Calculated properties

## ordered PdGe0.5Si0.5 (Pmm2, #25)
MACE-MPA-0 (machine-learned potential) results
single-crystal elastic constant C44: 52.15 GPa
Poisson's ratio ν_H in the Hill approximation: 0.348
v_L (polycrystal): 4.528 km s⁻¹
transverse acoustic velocity v_T in polycrystalline form: 2.184 km s⁻¹
θ_D^el: 296.5 K

## TaNb (P4/nmm)
PET-OMAD-S (machine-learned potential) results
single-crystal elastic constant C44: 19.62 GPa
Poisson's ratio ν_H in the Hill approximation: 0.434
v_L (polycrystal): 3.840 km s⁻¹
transverse acoustic velocity v_T in polycrystalline form: 1.312 km s⁻¹
θ_D^el: 170.7 K
measured: TaNb (alloy, Im-3m): Debye temperature = 239 K (calorimetric, T³ term of normal-state heat capacity)

## ordered AlSb0.25As0.75 (I-42m, #121)
PET-OMAD-S (machine-learned potential) results
single-crystal elastic constant C44: 45.80 GPa
Poisson's ratio ν_H in the Hill approximation: 0.264
theoretical Vickers hardness (H_v, empirical model): 5.257 GPa
v_L (polycrystal): 5.292 km s⁻¹
transverse acoustic velocity v_T in polycrystalline form: 2.997 km s⁻¹
θ_D^el: 342.4 K

## rhombohedral Al4C3 (R-3m, #166)
PET-OMAD-S (machine-learned potential) results
single-crystal elastic constant C44: 104.2 GPa
Poisson's ratio ν_H in the Hill approximation: 0.232
v_L (polycrystal): 10.08 km s⁻¹
transverse acoustic velocity v_T in polycrystalline form: 5.959 km s⁻¹
θ_D^el: 871.1 K

## Fe2BaP2 (I4/mmm, #139)
PET-OMAD-S (machine-learned potential) results
single-crystal elastic constant C44: 52.20 GPa
Poisson's ratio ν_H in the Hill approximation: 0.220
v_L (polycrystal): 5.011 km s⁻¹
transverse acoustic velocity v_T in polycrystalline form: 3.004 km s⁻¹
θ_D^el: 382.8 K

## TaHfC2 (P-3m1)
PET-OMAD-S (machine-learned potential) results
single-crystal elastic constant C44: 117.2 GPa
Poisson's ratio ν_H in the Hill approximation: 0.254
v_L (polycrystal): 5.865 km s⁻¹
transverse acoustic velocity v_T in polycrystalline form: 3.368 km s⁻¹
θ_D^el: 484.6 K

## calcite-type AlBO3 (R-3c, #167)
PET-OMat-S (machine-learned potential) results
single-crystal elastic constant C44: 92.98 GPa
Poisson's ratio ν_H in the Hill approximation: 0.240
v_L (polycrystal): 10.24 km s⁻¹
transverse acoustic velocity v_T in polycrystalline form: 5.990 km s⁻¹
θ_D^el: 983.0 K

## sphalerite-type CdTe, under 2 GPa
PBEsol results
single-crystal elastic constant C44: 18.92 GPa
Poisson's ratio ν_H in the Hill approximation: 0.381
v_L (polycrystal): 3.351 km s⁻¹
transverse acoustic velocity v_T in polycrystalline form: 1.471 km s⁻¹
θ_D^el: 154.5 K
measured: CdTe (F-43m) at ambient pressure: longitudinal speed of sound = 3.08 km/s; CdTe (zinc blende, F-43m) at ambient pressure: C44 = 20.61 GPa (77 K); CdTe (zincblende, F-43m) at ambient pressure: Poisson's ratio = 0.41, transverse speed of sound = 1.7 km/s (300 K), Debye temperature = 160 K (calorimetric, low-temperature limit)

## Ag2RhIr (P3m1, #156)
PET-OMat-S (machine-learned potential) results
single-crystal elastic constant C44: 35.71 GPa
Poisson's ratio ν_H in the Hill approximation: 0.333
v_L (polycrystal): 4.213 km s⁻¹
transverse acoustic velocity v_T in polycrystalline form: 2.109 km s⁻¹
θ_D^el: 280.5 K

## Ga2PAs (R-3m), on the lattice of Al2PAs
GFN1-xTB (tight binding) results
single-crystal elastic constant C44: 62.23 GPa
Poisson's ratio ν_H in the Hill approximation: 0.349
v_L (polycrystal): 5.436 km s⁻¹
transverse acoustic velocity v_T in polycrystalline form: 2.619 km s⁻¹
θ_D^el: 342.2 K

## ordered InP0.5As0.5 (I-42d, #122)
LDA results
single-crystal elastic constant C44: 41.15 GPa
Poisson's ratio ν_H in the Hill approximation: 0.298
theoretical Vickers hardness (H_v, empirical model): 4.630 GPa
v_L (polycrystal): 4.455 km s⁻¹
transverse acoustic velocity v_T in polycrystalline form: 2.391 km s⁻¹
θ_D^el: 268.4 K

## Nb2TiN3 (P-6m2, #187)
MACE-MPA-0 (machine-learned potential) results
single-crystal elastic constant C44: 82.34 GPa
Poisson's ratio ν_H in the Hill approximation: 0.317
v_L (polycrystal): 8.642 km s⁻¹
transverse acoustic velocity v_T in polycrystalline form: 4.471 km s⁻¹
θ_D^el: 679.1 K

## AlIn2NAs2 (I-4m2, #119)
PBEsol results
single-crystal elastic constant C44: 42.70 GPa
Poisson's ratio ν_H in the Hill approximation: 0.312
theoretical Vickers hardness (H_v, empirical model): 5.142 GPa
v_L (polycrystal): 4.813 km s⁻¹
transverse acoustic velocity v_T in polycrystalline form: 2.518 km s⁻¹
θ_D^el: 300.8 K

## AlB2N2P (P3m1, #156)
MACE-MPA-0 (machine-learned potential) results
single-crystal elastic constant C44: 89.95 GPa
Poisson's ratio ν_H in the Hill approximation: 0.340
v_L (polycrystal): 9.954 km s⁻¹
transverse acoustic velocity v_T in polycrystalline form: 4.903 km s⁻¹
θ_D^el: 770.1 K

## PtWGe2 (Fm-3m, #225)
r2SCAN results
single-crystal elastic constant C44: 49.49 GPa
Drude ħω_p (rms average over x, y and z): 5.139 eV
(ρλ)_avg over directions: 15.56 10⁻¹⁶ Ω m²
Poisson's ratio ν_H in the Hill approximation: 0.343
v_L (polycrystal): 4.496 km s⁻¹
transverse acoustic velocity v_T in polycrystalline form: 2.196 km s⁻¹

## TlSbTe2 (R-3m)
PBEsol results
single-crystal elastic constant C44: 34.67 GPa
Poisson's ratio ν_H in the Hill approximation: 0.249
v_L (polycrystal): 2.978 km s⁻¹
transverse acoustic velocity v_T in polycrystalline form: 1.722 km s⁻¹
θ_D^el: 178.6 K

## fluorite-type In2Pt
PBEsol results
single-crystal elastic constant C44: 32.68 GPa
Poisson's ratio ν_H in the Hill approximation: 0.370
v_L (polycrystal): 3.703 km s⁻¹
transverse acoustic velocity v_T in polycrystalline form: 1.681 km s⁻¹
θ_D^el: 202.8 K

## TiZrNb2N4 (P4mm, #99)
SevenNet-l3i5 (machine-learned potential) results
single-crystal elastic constant C44: 77.37 GPa
Poisson's ratio ν_H in the Hill approximation: 0.317
v_L (polycrystal): 7.115 km s⁻¹
transverse acoustic velocity v_T in polycrystalline form: 3.683 km s⁻¹
θ_D^el: 551.6 K

## VZrB2 (P4/mmm, #123)
SevenNet-l3i5 (machine-learned potential) results
single-crystal elastic constant C44: 53.72 GPa
Poisson's ratio ν_H in the Hill approximation: 0.233
v_L (polycrystal): 7.468 km s⁻¹
transverse acoustic velocity v_T in polycrystalline form: 4.406 km s⁻¹
θ_D^el: 623.6 K

## Zr2HfN3 (I4/mmm, #139)
MACE-MPA-0 (machine-learned potential) results
single-crystal elastic constant C44: 104.0 GPa
Poisson's ratio ν_H in the Hill approximation: 0.288
v_L (polycrystal): 6.807 km s⁻¹
transverse acoustic velocity v_T in polycrystalline form: 3.714 km s⁻¹
θ_D^el: 537.9 K

## TiTaCo6 (P-6m2)
SevenNet-l3i5 (machine-learned potential) results
single-crystal elastic constant C44: 53.40 GPa
Poisson's ratio ν_H in the Hill approximation: 0.381
v_L (polycrystal): 5.364 km s⁻¹
transverse acoustic velocity v_T in polycrystalline form: 2.354 km s⁻¹
θ_D^el: 346.8 K

## CdZrO3 (R-3)
PET-OMAD-S (machine-learned potential) results
single-crystal elastic constant C44: 35.55 GPa
Poisson's ratio ν_H in the Hill approximation: 0.361
v_L (polycrystal): 5.666 km s⁻¹
transverse acoustic velocity v_T in polycrystalline form: 2.643 km s⁻¹
θ_D^el: 375.5 K

## Al2CuTi (R3m, #160)
PET-OMAD-S (machine-learned potential) results
single-crystal elastic constant C44: 52.67 GPa
Poisson's ratio ν_H in the Hill approximation: 0.335
v_L (polycrystal): 5.708 km s⁻¹
transverse acoustic velocity v_T in polycrystalline form: 2.845 km s⁻¹
θ_D^el: 386.8 K

## B2 CuSc (Pm-3m, #221)
PBE results
single-crystal elastic constant C44: 47.66 GPa
Drude ħω_p (rms average over x, y and z): 5.066 eV
(ρλ)_avg over directions: 9.894 10⁻¹⁶ Ω m²
Poisson's ratio ν_H in the Hill approximation: 0.298
v_L (polycrystal): 5.243 km s⁻¹
transverse acoustic velocity v_T in polycrystalline form: 2.813 km s⁻¹

## CsCl-type AgMg, under 5 GPa
PBEsol results
single-crystal elastic constant C44: 67.36 GPa
Poisson's ratio ν_H in the Hill approximation: 0.324
v_L (polycrystal): 4.710 km s⁻¹
transverse acoustic velocity v_T in polycrystalline form: 2.403 km s⁻¹
θ_D^el: 313.8 K
measured: AgMg (B2, Pm-3m) at ambient pressure: C44 = 48 GPa (single crystal, 298 K)

## Pb2AgLa (P4/nmm, #129)
PET-OMAD-S (machine-learned potential) results
single-crystal elastic constant C44: 17.17 GPa
Poisson's ratio ν_H in the Hill approximation: 0.329
v_L (polycrystal): 2.752 km s⁻¹
transverse acoustic velocity v_T in polycrystalline form: 1.388 km s⁻¹
θ_D^el: 155.0 K

## AlNbC2 (P-6m2)
PET-OMAD-S (machine-learned potential) results
single-crystal elastic constant C44: 47.24 GPa
Poisson's ratio ν_H in the Hill approximation: 0.302
v_L (polycrystal): 7.930 km s⁻¹
transverse acoustic velocity v_T in polycrystalline form: 4.221 km s⁻¹
θ_D^el: 637.2 K

## Ga2Li (Fm-3m, #225), fixed AuGa2 cell
PBEsol results
single-crystal elastic constant C44: 1.22 GPa
Drude ħω_p (rms average over x, y and z): 8.901 eV
(ρλ)_avg over directions: 7.493 10⁻¹⁶ Ω m²
Poisson's ratio ν_H in the Hill approximation: 0.478
v_L (polycrystal): 2.419 km s⁻¹
transverse acoustic velocity v_T in polycrystalline form: 0.493 km s⁻¹

## B2 GaRu
PBEsol results
single-crystal elastic constant C44: 125.2 GPa
Poisson's ratio ν_H in the Hill approximation: 0.304
v_L (polycrystal): 5.871 km s⁻¹
transverse acoustic velocity v_T in polycrystalline form: 3.117 km s⁻¹
θ_D^el: 436.9 K

## Li2MgO2 (P-3m1, #164)
MACE-MPA-0+D3(BJ) (machine-learned potential) results
single-crystal elastic constant C44: 97.28 GPa
Poisson's ratio ν_H in the Hill approximation: 0.208
v_L (polycrystal): 9.131 km s⁻¹
transverse acoustic velocity v_T in polycrystalline form: 5.543 km s⁻¹
θ_D^el: 892.5 K

## NiAs-type NiTe
SevenNet-0 (machine-learned potential) results
single-crystal elastic constant C44: 5.63 GPa
Poisson's ratio ν_H in the Hill approximation: 0.449
v_L (polycrystal): 3.894 km s⁻¹
transverse acoustic velocity v_T in polycrystalline form: 1.183 km s⁻¹
θ_D^el: 151.8 K

## TaSiC2 (P3m1, #156)
PET-MAD-S 1.6 (machine-learned potential) results
single-crystal elastic constant C44: 84.47 GPa
Poisson's ratio ν_H in the Hill approximation: 0.275
v_L (polycrystal): 6.711 km s⁻¹
transverse acoustic velocity v_T in polycrystalline form: 3.739 km s⁻¹
θ_D^el: 537.8 K